formula; space group; case; theory; remark; result; experiment
NaLi3V2F12; P1; -; r2SCAN; -; maximum atom-resolved spin moment 0.960 Bohr magnetons; -
TiSSe; -; sheet, on the lattice of ZrSSe; HSE06; -; ionisation energy 6.22 eV; -
LiNbS3; #148; -; PBE; -; calculated lowest direct band-gap energy E_dir 1.103 eV; -
LiMo2O4; #227; -; PBEsol; -; density of states N(E) averaged over approximately E_F ± 0.4 eV 0.466 states/eV per atom; -
Ba3HfSn2O9; #65; -; r2SCAN; doubtful; direction-averaged hole mass m_h (harmonic mean) 1.139 m_e; -
In2AsSb; #115; -; PBEsol; doubtful; "Hill-averaged shear modulus G_H 21.25 GPa; Young's modulus (Voigt–Reuss–Hill average) 55.80 GPa; elastic stiffness constant C11 79.89 GPa; elastic stiffness constant C12 30.06 GPa; elastic stiffness constant C13 39.16 GPa; elastic stiffness constant C33 70.65 GPa"; -
Si2GeO6; #5; -; PBE; -; enthalpy of formation -2.35 eV per atom; -
YMnAs2; #129; -; PBE; -; "density of states N(E) averaged over approximately E_F ± 0.2 eV 0.428 states/eV per atom; spin polarization around the Fermi energy 1.24 %; maximum atom-resolved spin moment 1.922 Bohr magnetons"; -
CaNi3Cr4O12; #204; -; PBE+U; -; enthalpy of formation -1.89 eV per atom; -
Ba2TiMoO6; #225; -; LDA; -; density of states N(E) averaged over approximately E_F ± 0.2 eV 0.346 states/eV per atom; -
In5AlN6; P3m1; -0.75% biaxial strain in the (0001) plane; PBE; -; lattice strain perpendicular to the (0001) planes 0.512 %; -
Au3Cu3Sb2; #25; -; PET-OMat-S (machine-learned potential); -; enthalpy of formation 0.06 eV per atom; -
AgSbO3; #148; with the lattice vectors of NaSbO3; LDA; -; "elastic stiffness constant C11 249.6 GPa; elastic stiffness constant C12 162.1 GPa; elastic stiffness constant C13 113.1 GPa; elastic stiffness constant C33 107.0 GPa; elastic stiffness constant C44 -2.75 GPa"; -
SrCaAl4Si4; #10; -; MACE-MPA-0 (machine-learned potential); -; atomic volume 21.8 Å3/atom; -
Hf2NbMo2C5; #139; -; PBE; -; density of states N(E) averaged over approximately E_F ± 0.2 eV 0.396 states/eV per atom; -
CdZn5O6; #8; +0.8% (100) biaxial strain; PBE; -; "unit-cell parameter a 17.30 Å; b 3.350 Å; lattice parameter c 5.420 Å; crystal density 5.660 g/cc; avg. NN distance r_NN 2.014 Å; minimum first-shell coordination distance d_min of Cd 2.176 Å"; -
CdZnTe2; P3m1; -3% biaxial strain in the (0001) plane; PBEsol; -; lattice strain perpendicular to the (0001) planes 2.040 %; -
Pb2SnTiO6; #99; -; MACE-MPA-0 (machine-learned potential); -; enthalpy of formation -2.00 eV per atom; -
SrCdPF; #129; with the lattice vectors of BaCdPF; PBE; -; wavenumber of the lowest-lying optical phonon at the Brillouin zone centre (negative if imaginary) 23.27 1/cm; -
InB5N6; #155; -; PBE+D3(BJ); -; electron band mass 1.00 m_e; -
hexagonal Li3P; -; +2% (0001) biaxial strain; PBEsol; -; atomic volume 15.2 Å3/atom; unstrained Li3P (P63/mmc): volume = 14.63 Å³/atom (167 K, diffraction)
Sc2Sn2O7; #227; -; MACE-MPA-0 (machine-learned potential); -; enthalpy of formation -2.55 eV per atom; -
In3AlP4; #24; -; HSE03; doubtful: it includes the strain energy of another functional's geometry; energy difference ΔE with respect to the P-4m2 ordered configuration -5.755 meV atom⁻¹; -
ZrMnAuIn; #99; -; PW91; -; "density of states N(E) averaged over approximately E_F ± 0.2 eV 0.734 states/eV per atom; ⟨v_F⟩ 3.510 10⁵ m/s; spin polarization around the Fermi energy -47.25 %; maximum atom-resolved spin moment 3.246 Bohr magnetons"; -
Ru2Co3Si10; #166; -; PBEsol; -; calculated energy band gap 0.00 eV; -
W2Mo2Se5Te3; #156; -; PBE+D3(BJ); -; "unit-cell parameter a 3.359 Å; lattice parameter c 26.26 Å; crystal density 8.655 g/cc; avg. NN distance r_NN 2.583 Å; minimum first-shell coordination distance d_min of Se 2.534 Å; maximum distance from Se to its first-shell neighbors 2.552 Å"; -
Sr2Mn2SiGe; #25; -; PBE; doubtful: it includes the strain energy of another functional's geometry; enthalpy of formation -0.10 eV per atom; -
C15 CaAl2; -; at a pressure of 1 GPa; CHGNet 0.3.0 (machine-learned potential); without LO-TO splitting; highest Γ-point phonon frequency 299 1/cm; -
CdI2-type SnSe2; -; at a pressure of 1 GPa; PBE+D3(BJ); -; atomic volume 24.8 Å3/atom; SnSe2 (P-3m1) at ambient pressure: volume = 25.73 Å³/atom (diffraction)
HfTiSSe3; #156; uniaxial [11-20] strain of +0.75%; PBE+D3(BJ); -; "strain energy per atom 0.383 meV atom⁻¹; σ (uniaxial, tension positive) 0.845 GPa"; -
Al6P4SbAs; #8; -; PBE; -; calculated lowest direct band-gap energy E_dir 1.111 eV; -
In5GaAs6; #8; -; HSE06; -; calculated lowest direct band-gap energy E_dir 0.249 eV; -